Calculations on tetragonal thorium oxide selenide (P4/nmm) with PBE yield a unit-cell parameter a of 4.038 Å and a c lattice constant of 7.104 Å. Experiment gives it a = 4.04, c = 7.02 Å (PbFCl type). With B3LYP, we obtain for D019 Mg0.75Cd0.25 a formation energy from the elements of -0.09 eV per atom. Experimentally, it has a formation enthalpy of -22.6 kJ/mol for Mg3Cd (DO19). With PBE0, we obtain for YLF (lithium yttrium fluoride) an elastic stiffness coefficient c33 of 166 GPa, an elastic stiffness coefficient c44 of 41.1 GPa and an elastic stiffness coefficient c66 of 26.3 GPa. When it is measured, the C33 is 156 GPa (ultrasonic), the C44 is 40.9 GPa (tetragonal, single crystal, 298 K) and the C66 is 17.7 GPa (tetragonal, single crystal, 298 K). Calculations on monoclinic Na2Zn3(SeO3)4 (C2/c) with RPBE yield a V/N of 16.8 Å³ per atom. When Na2Zn3(SeO3)4 (C2/c) is measured, the volume is 14.16 Å³/atom (293 K, diffraction). With PBE+D3, we obtain for rhombohedral elemental bismuth a rigidity modulus μ of the isotropic aggregate of 19.0 GPa, a Young's modulus (isotropic average) of 49.0 GPa, a ν_iso of 0.293, an elastic stiffness coefficient c11 of 82.1 GPa, an elastic stiffness coefficient c12 of 24.9 GPa and an elastic stiffness coefficient c13 of 28.0 GPa. When it is measured, the shear modulus is 12 GPa, the Young's modulus is 31.7 GPa (in tension), the Poisson's ratio is 0.33 (isotropic), the C11 is 63.4 GPa (at 290 K, by ultrasonic pulse echo overlap, on a single crystal), the C12 is 24.5 GPa (α-As type) and the C13 is 24.9 GPa (290 K, ultrasonic pulse echo overlap). With r2SCAN+D3, we obtain for rock-salt magnesium monoxide a V/N of 9.2 Å³ per atom. As measured, it has a volume of 9.34 Å³/atom (296 K, diffraction). Calculations on rhodochrosite (manganous carbonate) with LAK yield a formation energy from the elements of -1.83 eV per atom. Experimentally, MnCO3 (R-3c) has a formation enthalpy of -895.4 kJ/mol (single crystal, 298 K). With revTPSS, we obtain for rock-salt thorium(IV) carbide (Fm-3m) a formation energy from the elements of -0.38 eV per atom. As measured, ThC (Fm-3m) has a formation enthalpy of -126.4 kJ/mol (cubic, 298 K). Calculations on rhombohedral YFe3 (R-3m) with r2SCAN yield a magnetic moment of 1.63 μB per atom. Measurements on YFe3 (R-3m) find a net moment of 1.22 μB/atom (at a low temperature). Calculations on tetragonal KAg2SbS4 (I-42m) with HSE06 yield a unit-cell parameter a of 6.808 Å and a c lattice constant of 9.066 Å. In experiments on it, a = 6.886, c = 8.438 Å (crystal structure determination). With revTPSS, we obtain for C54-titanium disilicide a rigidity modulus μ of the isotropic aggregate of 123 GPa, a Young's modulus (isotropic average) of 293 GPa, a ν_iso of 0.190, an elastic stiffness coefficient c11 of 350 GPa, an elastic stiffness coefficient c12 of 31.7 GPa and an elastic stiffness coefficient c13 of 85.4 GPa. When it is measured, the shear modulus is 116.9 GPa (single crystal, Hill average of Nakamura's measured elastic constants), the Young's modulus is 270 GPa (orthorhombic) and the Poisson's ratio is 0.188 (single crystal, Hill average of Nakamura's measured elastic constants). Calculations on orthorhombic platinum monogermanide with r2SCAN yield a unit-cell parameter a of 5.777 Å, a b-axis lattice constant of 3.712 Å and a c lattice constant of 6.125 Å. In the lab, PtGe (Pnma) shows a = 5.719, b = 3.697, c = 6.084 Å (diffraction, on the paper's own axes). With LAK, we obtain for Heusler Mn2VGa (Fm-3m) a magnetic moment of 1.19 μB per atom. As measured, it has a saturation moment per atom of 0.415 μB (L2_1). With r2SCAN+U, we obtain for cubic Fe3Al2Si3O12 (Ia-3d) a formation energy from the elements of -2.71 eV per atom. In experiments on it, the formation enthalpy is -5265.5 kJ/mol (almandine, 298.15 K). Calculations on rhombohedral PdCrO2 (R-3m) with r2SCAN+D3 yield an elastic stiffness coefficient c33 of 561 GPa, an elastic stiffness coefficient c44 of 47.2 GPa and an elastic stiffness coefficient c66 of 75.6 GPa. With BEEF-vdW, we obtain for claudetite (diarsenic trioxide) a unit-cell parameter a of 4.719 Å, a b-axis lattice constant of 14.026 Å, a c lattice constant of 7.221 Å and a crystallographic angle β of 127.80 °. Experimentally, it has a = 4.546, b = 13.001 Å (X-ray diffraction, on the paper's own axes). With r2SCAN+D3, we obtain for cubic CeRh3 (Pm-3m) a V/N of 16.1 Å³ per atom. Experiment gives it a volume of 16.28 Å³/atom (diffraction). With PBE0, we obtain for Be4B (P4/nmm) a V/N of 7.8 Å³ per atom. As measured, it has a volume of 8.00 Å³/atom (diffraction). With GLLB-SC, we obtain for PtAs2 (Pa-3) (on the r2SCAN structure) a calculated E_gap of 0.00 eV. Experimentally, it has a band gap of 0.5 eV (ceramic, thermal gap, approximate, resistivity vs temperature). Calculations on TlPbI3 (Cmcm) with r2SCAN+D3 yield a formation energy from the elements of -0.75 eV per atom. Calculations on pyrochlore Cd2Re2O7 with HSE06+D3 yield a V/N of 11.9 Å³ per atom. Experiment gives Cd2Re2O7 (Fd-3m) a volume of 12.13 Å³/atom (diffraction). Calculations on rock-salt TiN (Fm-3m) with RPBE yield a longitudinal acoustic velocity (v_L) of 9.75 km/s, a v_T of 5.82 km/s and a T_D of 896 K. In experiments on it, the longitudinal speed of sound is 9.4 km/s (Brillouin scattering), the transverse speed of sound is 5.72 km/s (Brillouin scattering) and the Debye temperature is 650 K. With r2SCAN+D3, we obtain for CsCl-type CsBr (Pm-3m) a rigidity modulus μ of the isotropic aggregate of 10.3 GPa, a Young's modulus (isotropic average) of 25.6 GPa, a ν_iso of 0.245, an elastic stiffness coefficient c11 of 32.1 GPa, an elastic stiffness coefficient c12 of 9.1 GPa and an elastic stiffness coefficient c13 of 9.1 GPa. In the lab, it shows a shear modulus of 8.8 GPa (cubic, 293 K, polycrystal average from single-crystal data), a Young's modulus of 22.39 GPa (CsCl structure, polycrystal, 298 K, Voigt-Reuss-Hill average of single-crystal constants, from single-crystal elastic constants), a Poisson's ratio of 0.266 (CsCl structure, 293 K, Hill average of single-crystal constants, ultrasonic pulse), a C11 of 30.63 GPa (CsCl type, single crystal, 298 K) and a C12 of 8.07 GPa (CsCl type, single crystal, 298 K, adiabatic). With vdW-DF-cx, we obtain for cubic HoPt3 (Pm-3m) a unit-cell parameter a of 4.057 Å. Experiment gives it a = 4.064 Å (X-ray powder diffraction).